Calculated properties

Nb2CN(100) slab [Imm2], 9.0 Å thick film by DFT (PBE) → work function 4.0 eV
NbAs2 (niobium diarsenide) [C2/m] by MS2 → near-Fermi-level density of states (DOS, window half-width ≈ 0.2 eV) 0.085 states/eV per atom
ordered Si0.5Ge0.25Sn0.25(11-20) slab [R3m], H-terminated 4.1 Å slab by DFT (LDA) → IP 5.0 eV
Al8Sb3As3Bi2 [Fmm2] by mBJ → hole effective mass (harmonic mean over directions) 0.206 m_0
tantalum vanadium oxide (TaVO5) [Pnma], Vac_{V}^0, 28 atoms/cell by DFT (r2SCAN) (remark: doubtful: the cell, or its vacuum, may be too small for this result) → average outward relaxation of the first-neighbor shell around the defect 0.017 Å, maximum change in position of a host atom 1.289 Å
GaAlAsSb(11-20) slab [P3m1], 8.4 Å thick film by DFT (PBEsol) → IP 5.1 eV
ordered Hf0.8Zr0.2Se2 [C2/m], two-dimensional structure, 1 layer thick by DFT (LDA) → IP 5.7 eV
indium gallium aluminum nitride (InGaAlN3) [P2_1], (100) facet, 4.9 Å thick film by revPBE+D3(BJ) (remark: doubtful: it includes the strain energy of another functional's geometry) → γ_surf 2.2 J/m2
GeSi3C3Sn [P3m1], Sb_{Si} (next to 3 C), 1 in every 12 substituted by DFT (PBE) (remark: doubtful: it includes the strain energy of another functional's geometry) → substitution energy 2.3 eV
ordered Hf0.5Zr0.5N [P-6m2] by DFT (PBEsol) (remark: without LO-TO splitting) → maximum zone-center phonon frequency (no LO-TO splitting) 657 cm⁻¹
TaSiAs [P4/nmm], (100) surface, 8.8 Å film by DFT (PBE) → work function 4.6 eV
MgZnSi2O6 [Cm] by MACE-MPA-0 (machine-learned potential) (remark: doubtful: the cell and its end members may not have kept one structure) → MgSiO3–ZnSiO3 mixing energy (C2/m endmembers as reference) 7.486 meV atom⁻¹
WMoS2Te2 [Cm], two-dimensional structure, 2L by rVV10 → IP 5.1 eV
osbornite (titanium nitride), (001) facet, 6.3 Å thick film by AM05 → near-Fermi-level density of states (DOS, window half-width ≈ 0.2 eV) 0.388 states/eV per atom
ordered WS1.5Se0.5 [P3m1], Cl_{Se}, 1 in every 4 substituted by rev-vdW-DF2 → substitution energy 0.8 eV
ε-lutetium sulfide by DFT (PBEsol) (remark: doubtful) → electron band mass 0.86 m_0
HgZnSSe(11-20) slab [R3m], 4.1 Å thick film by DFT (PBEsol) → mean nearest-neighbour (NN) spacing 2.338 Å, geometric slab thickness excluding atomic radii 2.473 Å, minimum nearest-neighbour distance 2.263 Å
D0a TaNi3(001) slab, 13.5 Å thick film by DFT (PBEsol) → work function 4.5 eV
hexagonal zinc telluride(10-10) slab [P6_3mc], 7.5 Å thick film by GLLB-SC → calculated E_g (direct) 2.809 eV; vs experiment: ZnTe (P63mc): band gap = 2.3 eV (nanostructure, micro-photoluminescence of single nanowires at room temperature)
intermetallic FeCoNi [Imm2] by MEAM (force field) (remark: without LO-TO splitting) → maximum zone-center phonon frequency (no LO-TO splitting) 286 cm⁻¹
Bi2Sb2Se3Te3 [Pm], two-dimensional structure, 2L by HSE06+D3(BJ) → calculated E_g (direct) 0.659 eV
beta-Ga2O3 [C2/m], (100) surface, 12.1 Å film by RPBE (remark: doubtful: it includes the strain energy of another functional's geometry) → γ_surf 0.3 J/m2
scandium tantalum gallium arsenide (ScTaGa2As2) [F222], (110) facet, 6.6 Å thick film by DFT (PBEsol) → work function 4.2 eV
alpha-copper metavanadate [P-1] by r2SCAN+D3(BJ) → net magnetic moment μ 0.1 μB/atom